Calculated properties

DFT (PBEsol) gives tetragonal IrRh$_{2}$Sn (space group I4/mmm) (+2.4% [001] uniaxial strain) a density of states within about 0.2 eV of the Fermi energy of 1.182 states/eV per atom, an avg. Fermi velocity v$_{F}$ of 2.240 10⁵ m/s, a strain energy per atom of 6.085 meV/atom and a uniaxial stress (tension positive) of 5.562 GPa. DFT (PBE) predicts that Ru5Pt3Ag2 (space group Cmmm) (+3% uniaxial strain along [100], other dimensions held) has a density of states within about 0.2 eV of the Fermi energy of 1.480 states/eV per atom, an electron spin polarization in an energy window around E$_{F}$ of -1.71 %, a largest atomic spin magnetic moment of 0.469 Bohr magnetons, a strain energy per atom of 13.43 meV/atom and a uniaxial stress (tension positive) of 9.169 GPa. rev-vdW-DF2 gives TaMoO4 (space group P-6m2) a density of states within about 0.2 eV of the Fermi energy of 0.489 states/eV per atom. DFT (PBEsol) predicts that rutile CrO2 (space group P42/mnm) (+0.5% uniaxial strain along [001]) has a density of states within about 0.2 eV of the Fermi energy of 0.253 states/eV per atom, an electron spin polarization in an energy window around E$_{F}$ of 100 %, a largest atomic spin magnetic moment of 1.718 Bohr magnetons, a strain energy per atom of 0.242 meV/atom and a uniaxial stress (tension positive) of 1.834 GPa. DFT-LDA predicts that trigonal V$_{6}$BiN$_{2}$ (space group P312) has a density of states within about 0.2 eV of the Fermi energy of 0.874 states/eV per atom. optB88-vdW predicts that bcc molybdenum has a density of states within about 0.2 eV of the Fermi energy of 0.653 states/eV per atom, an avg. Fermi velocity v$_{F}$ of 7.718 10⁵ m/s, a Hill shear modulus of 114.2 GPa, a Young's modulus (Voigt–Reuss–Hill average) of 299.2 GPa, a C$_{11}$ of 459.2 GPa and a C$_{12}$ of 165.3 GPa. Measurements on Mo (Im-3m) find a shear modulus of 119.64 GPa (polycrystal, 298 K), a Young's modulus of 320 GPa (fiber), a C11 of 460 GPa (bcc) and a C12 of 158 GPa (single crystal, 300 K). rSCAN gives hexagonal ReC$_{2}$ (space group P6$_{3}$/mmc) a density of states within about 0.2 eV of the Fermi energy of 0.374 states/eV per atom. DFT (PBEsol) predicts that orthorhombic RuNi$_{3}$ (space group Pmmn) (+3.38% shear deformation between [001] and [100]) has a density of states within about 0.2 eV of the Fermi energy of 1.812 states/eV per atom, a strain energy per atom of 2.828 meV/atom and a τ$_{shear}$ of 2.373 GPa. r2SCAN meta-GGA predicts that tetragonal TiYAl$_{2}$O$_{6}$ (space group P4/mmm) (at a pressure of 20 GPa) has a density of states within about 0.2 eV of the Fermi energy of 0.123 states/eV per atom, an electron spin polarization in an energy window around E$_{F}$ of 100 % and a largest atomic spin magnetic moment of 0.922 Bohr magnetons. DFT (PBE) gives tetragonal Pd$_{3}$Bi$_{2}$AlI$_{2}$ (space group I$\bar{4}$m2) (with the lattice vectors of Pd$_{3}$In$_{2}$AlI$_{2}$) a density of states within about 0.2 eV of the Fermi energy of 0.355 states/eV per atom. DFT (PBE) predicts that monoclinic Ti$_{2}$PtNiSi$_{4}$ (space group Pm) (ε$_{biax}$ = -0.5% in the (010) plane) has a density of states within about 0.2 eV of the Fermi energy of 0.602 states/eV per atom, a strain energy per atom of 0.446 meV/atom and a ⟨σ$_{∥}$⟩ (tension positive) of -1.091 GPa. DFT-LDA gives cubic V$_{3}$Ir (space group Pm$\bar{3}$n) (with the lattice vectors of Ti$_{3}$Ir) (remark: doubtful) a density of states within about 0.2 eV of the Fermi energy of 0.729 states/eV per atom. DFT (PBEsol) gives rhombohedral CuGaF$_{4}$ (space group R$\bar{3}$m) (remark: doubtful) a density of states within about 0.2 eV of the Fermi energy of 0.317 states/eV per atom and an electron spin polarization in an energy window around E$_{F}$ of -60.68 %. DFT (PBEsol) gives Ag2SbPS4 (space group C2/m) (remark: doubtful) a density of states within about 0.2 eV of the Fermi energy of 0.099 states/eV per atom. r2SCAN meta-GGA predicts that cubic RuCo$_{3}$ (space group Pm$\bar{3}$m) has a density of states within about 0.2 eV of the Fermi energy of 0.815 states/eV per atom, an avg. Fermi velocity v$_{F}$ of 3.935 10⁵ m/s, an electron spin polarization in an energy window around E$_{F}$ of -37.36 % and a largest atomic spin magnetic moment of 1.934 Bohr magnetons. DFT-LDA predicts that cubic YN (yttrium(III) nitride) (space group Fm$\bar{3}$m) (with the lattice vectors of ScN) (remark: doubtful) has a density of states within about 0.2 eV of the Fermi energy of 0.053 states/eV per atom. DFT-LDA predicts that trigonal TiS$_{2}$ (titanium disulphide) (space group P$\bar{3}$m1) ((0001) in-plane biaxial strain of +3%, no out-of-plane cell relaxation) (remark: doubtful) has a density of states within about 0.2 eV of the Fermi energy of 0.178 states/eV per atom. DFT (PBEsol) gives monoclinic CoNiPbS$_{4}$ (space group Cm) a density of states within about 0.2 eV of the Fermi energy of 0.562 states/eV per atom. DFT (PBEsol) predicts that orthorhombic ordered In$_{0.5}$Al$_{0.5}$As (space group Amm2) has a density of states within about 0.2 eV of the Fermi energy of 0.514 states/eV per atom and an avg. Fermi velocity v$_{F}$ of 6.450 10⁵ m/s. revPBE gives orthorhombic FeCoB$_{2}$ (space group Amm2) a density of states within about 0.2 eV of the Fermi energy of 0.625 states/eV per atom, an avg. Fermi velocity v$_{F}$ of 2.063 10⁵ m/s, an electron spin polarization in an energy window around E$_{F}$ of -33.04 % and a largest atomic spin magnetic moment of 1.015 Bohr magnetons. r2SCAN meta-GGA gives HfRhGe (space group P-62m) (-1.5% biaxial strain in the (10-10) plane) a density of states within about 0.2 eV of the Fermi energy of 0.604 states/eV per atom, a strain energy per atom of 7.106 meV/atom and a ⟨σ$_{∥}$⟩ (tension positive) of -4.668 GPa. DFT (PBEsol) predicts that tetragonal CeRuPO (space group P4/nmm) (at a pressure of 10 GPa) (remark: doubtful: the average over energy may be far from the value at the Fermi level itself, and can even change the other way) has a density of states within about 0.2 eV of the Fermi energy of 1.045 states/eV per atom and an electron spin polarization in an energy window around E$_{F}$ of 24.60 %. rSCAN gives monoclinic MnFeNi$_{2}$ (space group C2/m) (remark: not the ground state) a density of states within about 0.2 eV of the Fermi energy of 0.940 states/eV per atom, an avg. Fermi velocity v$_{F}$ of 2.914 10⁵ m/s, an electron spin polarization in an energy window around E$_{F}$ of -68.06 % and a largest atomic spin magnetic moment of 3.439 Bohr magnetons. r2SCAN meta-GGA predicts that hexagonal Zr$_{3}$RuN$_{4}$ (space group P$\bar{6}$m2) has a density of states within about 0.2 eV of the Fermi energy of 0.497 states/eV per atom.